1. NbOCl3 (P4_2/mnm), at 1.5 GPa: LDA theoretical bandgap 2.29 eV
2. LiCo2VO6 (C2/m): PBE+U magnetic moment 0.00 μB/atom
3. Ag2Cu3NiSn2 (Pm), -1.2% biaxial strain in the (001) plane: PBE average volume per atom 15.8 A^3/atom
4. Ti4CN3 (Cmmm), +2% biaxial strain in the (001) plane, other dimensions held: LDA (VWN) theoretical bandgap 0.00 eV
5. ZrTiO4 (I-4m2), +1% uniaxial strain along [110]: PBE0 theoretical bandgap 4.41 eV; vs measured: unstrained ZrTiO4 (alloy, Pbcn): band gap 3.65 eV (diffuse reflectance at room temperature)
6. TaAs (I4_1md), +1.6% biaxial strain in the (001) plane: rev-vdW-DF2 average volume per atom 17.8 A^3/atom
7. Cd2ZnS2Se (P3m1): GLLB-SC hole effective mass (harmonic mean over directions) 0.430 mₑ
8. ScSbSe2Te, two-dimensional (2D) nanosheet, +2% biaxial strain in its plane: PBE (remark: doubtful) EA 4.12 eV
9. ThGeSe (I4/mmm), +2.4% uniaxial strain along [100]: r2SCAN average volume per atom 24.5 A^3/atom
10. WC-type NbN (P-6m2): r2SCAN+rVV10 density of states within about 0.2 eV of the Fermi energy 0.083 states/eV per atom
11. PdCoSe2 (R-3m), +1.2% biaxial strain in the (0001) plane: PET-OMat-S (machine-learned potential) average volume per atom 18.9 A^3/atom
12. Ca2SnSe6O, sheet: PBE theoretical smallest direct gap 1.640 eV
13. Mg3Zn5S8 (Pm), +1% biaxial strain in the (100) plane: PET-OMAD-S (machine-learned potential) average volume per atom 20.7 A^3/atom
14. TaNb3As2N2 (Pmm2): PBEsol D_calc 9.536 g/cm³, average distance from each atom to its closest neighbor 2.383 Å, unit cell dimension a 3.100 Å, unit cell dimension b 3.134 Å, length of lattice vector c 11.43 Å, N-site bond length averaged over the 6 nearest neighbours 2.322 Å
15. Ag2CuSn (Pmm2), +2% biaxial strain in the (001) plane: PBE (remark: doubtful: the k-mesh, or the interpolation on it, may be too coarse) density of states within about 0.2 eV of the Fermi energy 0.262 states/eV per atom
16. AlN, sheet, +0.8% biaxial strain in its plane: PBE (remark: without LO-TO splitting) top zone-centre optical mode 826 1/cm
17. CsPbI3 (Pm-3m): BLYP average volume per atom 56.8 A^3/atom; vs measured: CsPbI3 (Pnma): volume 44.39 Å³/atom (293 K, diffraction)
18. VNbO5 (Pm), +1.6% biaxial strain in the (001) plane: LDA (remark: doubtful) effective mass of electrons 0.99 mₑ
19. Zr5Al2C3 (R-3m): optB88-vdW density of states within about 0.2 eV of the Fermi energy 0.301 states/eV per atom
20. K2SeBr6 (Fm-3m), -1% uniaxial strain along [110]: PBE strain energy Es 0.190 meV atom⁻¹, uniaxial normal stress (compression negative) -0.160 GPa
21. W (Im-3m): PBEsol elastic constant C44 152.0 GPa, VRH Poisson's ratio 0.291, longitudinal sound velocity vl (polycrystalline) 5.259 km s⁻¹, transverse acoustic velocity vT in polycrystalline form 2.855 km s⁻¹, elastic Debye temperature θD 378.8 K; vs measured: C44 151 GPa (bcc, single crystal, 298 K), Poisson's ratio 0.28 (bulk), longitudinal speed of sound 5.41 km/s (bulk (plate) velocity, drawn), transverse speed of sound 2.89 km/s (ultrasonic), Debye temperature 310 K (3-layer polytype, calorimetric, fitted where Cm = half of 3R)
22. HAuO2 (Pmn2_1): r2SCAN (remark: doubtful: the cell's symmetry or starting geometry may have kept it from a lower structure) D_calc 9.493 g/cm³, average distance from each atom to its closest neighbor 1.415 Å, unit cell dimension a 3.588 Å, unit cell dimension b 4.386 Å, length of lattice vector c 5.113 Å, Au-site bond length averaged over the 6 nearest neighbours 2.203 Å
23. LiBO2 (P21/c): GLLB-SC hole effective mass (harmonic mean over directions) 2.269 mₑ
24. thortveitite (Sc2Si2O7) (C2/m), +2% biaxial strain in the (001) plane: PBE unit cell dimension a 6.684 Å, unit cell dimension b 8.750 Å, length of lattice vector c 4.655 Å, D_calc 3.239 g/cm³, average distance from each atom to its closest neighbor 1.730 Å, minimum first-shell coordination distance d_min of Si 1.632 Å; vs measured: Sc2Si2O7 (C2/m): a = 6.503, b = 8.498, c = 4.682 Å (structure refinement, on the paper's own axes); unstrained Sc2Si2O7 (thortveitite, C2/m): density 3.3 g/cm³
25. CuGaSTe (I2_12_12_1), -1.6% biaxial strain in the (010) plane: PBE+D3(BJ) average volume per atom 22.4 A^3/atom
26. ZrPt3Si3Ge (Pm): PBEsol density of states within about 0.2 eV of the Fermi energy 0.446 states/eV per atom
27. wurtzite BeO, +1.2% biaxial strain in the (0001) plane: PBE strain along the (0001) plane normal -0.436 %
28. cubic RuSe2, at 6 GPa: r2SCAN unit cell dimension a 5.898 Å, D_calc 8.385 g/cm³, average distance from each atom to its closest neighbor 2.451 Å, Se-site bond length averaged over the 4 nearest neighbours 2.454 Å; vs measured: RuSe2 (C2 (pyrite type), Pa-3) at ambient pressure: a = 5.92 Å; RuSe2 (pyrite, Pa-3) at ambient pressure: density 8.25 g/cm³
29. NiCoIn (P63/mmc): MACE-MPA-0 (machine-learned potential) average volume per atom 14.1 A^3/atom
30. bcc Au: LDA (remark: doubtful) density of states within about 0.2 eV of the Fermi energy 0.275 states/eV per atom
31. CdZnF4, two-dimensional (2D) nanosheet, +3.6% uniaxial strain along a shortest lattice vector: PBEsol EA 4.79 eV
32. Ag2CuIn (Pmm2): r2SCAN average volume per atom 16.9 A^3/atom